RuBr2 (space group P-3m1); hybrid DFT (HSE06); calculated direct gap E<sub>g</sub>^dir: 2.47 eV
ordered Sb<sub>2</sub>Se<sub>0.75</sub>S<sub>2.25</sub> (space group P-1); AMSET (on r2SCAN's bands); electron mobility in the photodiode: 37.3 cm²/Vs; hole drift mobility in the photodiode: 8.4 cm²/Vs
Y2AlTeSeBr3Cl2 (space group Pcc2); hybrid DFT (HSE06); calculated direct gap E<sub>g</sub>^dir: 3.29 eV
silver niobium oxide (space group R3c); hybrid DFT (HSE06); calculated direct gap E<sub>g</sub>^dir: 3.57 eV; vs experimental value: AgNbO3 (Pbcm): band gap 2.8 eV (polycrystal, UV-vis absorption)
OF2 (space group Aea2); HSEsol; calculated direct gap E<sub>g</sub>^dir: 6.42 eV; D<sub>calc</sub>: 1.46 g cm⁻³; signed distance to the hull of all other phases (positive above): 45 meV atom⁻¹
C15 PrNi<sub>2</sub>; DFT (r2SCAN); V/N: 16.2 Å^3/atom; vs experimental value: volume 16.10 Å³/atom (diffraction)
BeGeN<sub>2</sub> (space group I-42d); evGW0 from r2SCAN; E<sub>g</sub>^dir (evGW₀): 5.20 eV; vs experimental value: BeGeN2 (Pmc21): band gap 4.9 eV (powder, diffuse reflectance)
YSbSe<sub>3</sub> (space group Cmc2<sub>1</sub>); DFT (r2SCAN); E<sub>f</sub>: -1.19 eV atom⁻¹
LiCuSb(110) surface (space group F-43m); DFT (r2SCAN); workfunction: 4.40 eV
Ta<sub>6</sub>Zn<sub>7</sub>(10-11) surface (space group R-3m); DFT (r2SCAN); surface energy γ: 2.41 J m⁻²
SrCa<sub>3</sub>BiTe<sub>3</sub> (space group Pm-3m); isotropic Eliashberg theory in r2SCAN; superconducting transition temperature from isotropic Eliashberg theory: 0.0 K
Hf<sub>3</sub>CuBe<sub>2</sub>Ge<sub>3</sub> (space group P-62m); DFT (r2SCAN); G-modulus: 103 GPa; Young's modulus: 249 GPa
GaAl6Sb7 (space group R3m); r2SCAN with the gap of HSE06, with independent particles; maximum principal index of refraction at λ = 1310 nm: 3.30
Sr<sub>3</sub>Ge<sub>2</sub>P<sub>2</sub> (space group P2<sub>1</sub>/m); r2SCAN+rVV10; G-modulus: 18 GPa; Young's modulus: 47 GPa
Li<sub>3</sub>O<sub>2</sub> (space group P6<sub>3</sub>/mmc); DFT (r2SCAN); largest atomic magnetic moment: 0.40 Bohr magnetons; μ_0M_s: 0.00 T; E(lowest non-FM order) − E(FM): -19 meV per magnetic atom
Tm<sub>3</sub>O<sub>4</sub>F (space group C2/m); DFT (r2SCAN); compression modulus: 152 GPa
NaNiIO<sub>6</sub> (space group P312); r2SCAN+U; D<sub>calc</sub>: 4.62 g cm⁻³
Sr4TiTa3O12 (space group Cmmm); DFT (r2SCAN); calculated bandgap: 0.00 eV
Nd<sub>3</sub>MoCr<sub>2</sub>B<sub>12</sub>(010) surface (space group C2/m); DFT (r2SCAN); surface energy γ: 2.35 J m⁻²
bismuth trioxide (space group Cmc2<sub>1</sub>); hybrid DFT (HSE06); calculated bandgap: 2.99 eV; vs experimental value: Bi2O3 (α, monoclinic, P21/c): band gap 2.8 eV
Hg<sub>2</sub>AuPO<sub>4</sub>(110) surface (space group Pbam); DFT (r2SCAN); surface energy γ: 0.42 J m⁻²
ordered ZnIn<sub>3.75</sub>Ga<sub>0.25</sub>ON<sub>4</sub> (space group P1); Meep, on r2SCAN+rVV10; wire-grid polarisation extinction ratio for 193 nm light: 28.3 dB; wire-grid polarizer transmittance at 193 nm: 31 %
Bi<sub>8</sub>W<sub>7</sub>S<sub>14</sub> (space group P3); r2SCAN+rVV10; V/N: 24.9 Å^3/atom
K<sub>2</sub>Mn<sub>2</sub>VO<sub>4</sub>(AsO<sub>4</sub>) (space group R3); r2SCAN+U; E<sub>f</sub>: -2.14 eV atom⁻¹
NdBiTeO<sub>6</sub> (space group P2<sub>1</sub>2<sub>1</sub>2<sub>1</sub>), temperature: 300, mass of: Nd, mass: 247.0; Boltzmann equation in r2SCAN, with Nd's mass set to 247; relative coherence contribution to the lattice thermal conductivity at room temperature (BTE, r2SCAN, one element's mass changed): 18.35 %; relative weight of four-phonon processes in the scattering of heat-conducting phonons at room temperature after changing the mass of one atomic species (r2SCAN Boltzmann transport): 7.0 %; phonon mean free path at 50% cumulative lattice thermal conductivity at room temperature (BTE, r2SCAN, one element's mass changed): 37.0 nm; a-axis lattice thermal conductivity κ<sub>lat</sub> at room temperature with mass substitution on one element (r2SCAN, phonon BTE): 1.97 W/mK; b-axis lattice thermal conductivity at room temperature (BTE, r2SCAN) with the atomic mass of one element changed: 1.83 W/mK; r²SCAN Boltzmann transport lattice thermal conductivity κ<sub>lat</sub> along c at room temperature with an artificial mass for one element: 1.91 W/mK
Tl<sub>4</sub>Al<sub>3</sub>Si<sub>3</sub>O<sub>12</sub>F (space group P-43n), temperature: 300; Boltzmann equation in PET-MAD, on a structure that the potential relaxed and DFT didn't; Tr(κ<sub>L</sub>)/3 at room temperature (BTE, ML interatomic potential): 1.34 W/mK; largest principal value of the lattice thermal conductivity tensor at room temperature (machine learning interatomic potential, phonon BTE): 1.34 W/mK; smallest eigenvalue of κ<sub>lat</sub> (ML potential, phonon BTE, T = 300 K): 1.34 W/mK; κ<sub>ph</sub> anisotropy ratio (max/min, 300 K, MLFF + BTE): 1.00; average lattice thermal conductivity without isotope scattering at room temperature from the Boltzmann transport equation with a machine-learned interatomic potential: 1.34 W/mK; mean relative phonon linewidth at room temperature (BTE, machine-learning potential): 4.89 %
VNiH<sub>3</sub> (space group Cmcm); DFT (r2SCAN); V/N: 6.8 Å^3/atom
YZr<sub>2</sub>Pt<sub>2</sub>AuSb<sub>4</sub> (space group I-42d); an independent-particle absorption spectrum (r2SCAN, shifted to HSE06's gap); calculated absorption onset offset E<sub>onset</sub> − E<sub>g</sub>: 0.37 eV; double refraction for 589 nm light: 1.097; index of refraction at 589 nm: 5.05
Ag3Au2In (space group Pmmm); DFT (r2SCAN); rms electron velocity at the Fermi level: 12.98 10⁵ m/s; ω<sub>p</sub>,a: 7.88 eV; Drude plasma frequency for E ∥ b: 8.13 eV; ħω_p,c: 7.20 eV
Na<sub>2</sub>BeSe<sub>2</sub> (space group P-4m2); DFT (r2SCAN); G-modulus: 30 GPa; Young's modulus: 73 GPa
Cu<sub>4</sub>Hg<sub>2</sub>Zn(02-21) surface (space group R-3); DFT (r2SCAN); surface energy γ: 1.01 J m⁻²
Cu<sub>3</sub>Al<sub>2</sub> (space group P-3m1); DFT (r2SCAN); E<sub>f</sub>: -0.15 eV atom⁻¹; vs experimental value: Cu3Al2 (phase not stated): formation enthalpy -26.2 kcal/mol (298 K)